DFT results

Calculations on tetragonal Pd5InSe in P4/mmm with DFT (r2SCAN) yield a shear modulus G of 41 GPa and a Young's modulus of 112 GPa.
With DFT (r2SCAN), we obtain for tetragonal aluminum orthotantalate (AlTaO4) in I41md an E_form of -3.17 eV per atom.
With r2SCANh, we obtain for Ca2AlNbO6 in I4/m a cell volume per atom of 11.0 Å^3/atom.
With DFT (r2SCAN), we obtain for AgZnF3 in Pm-3m a cell volume per atom of 12.7 Å^3/atom. As measured, AgZnF3 (Pm-3m) has a volume of 11.77 Å³/atom (diffraction).
With DFT (r2SCAN), we obtain for tetragonal ordered Cs0.2K0.8Br in I4/mmm an E_form of -1.97 eV per atom.
Calculations on rhombohedral sodium trifluoromanganate (NaMnF3) in R3 with DFT (r2SCAN) yield a calculated bandgap energy of 2.64 eV.
Calculations on tetragonal ordered Cd0.5Zn0.5Te in I-42d with DFT (r2SCAN) yield an E_form of -0.57 eV per atom.
Calculations on orthorhombic Sr2CaAs4 in Fdd2 (start: r²SCAN) with G0W0@r2SCAN yield a min. Eg^dir (G0W0, r2SCAN start) of 1.56 eV and an energy of the minimum direct gap above Eg in r²SCAN-based G₀W₀ of 0.25 eV.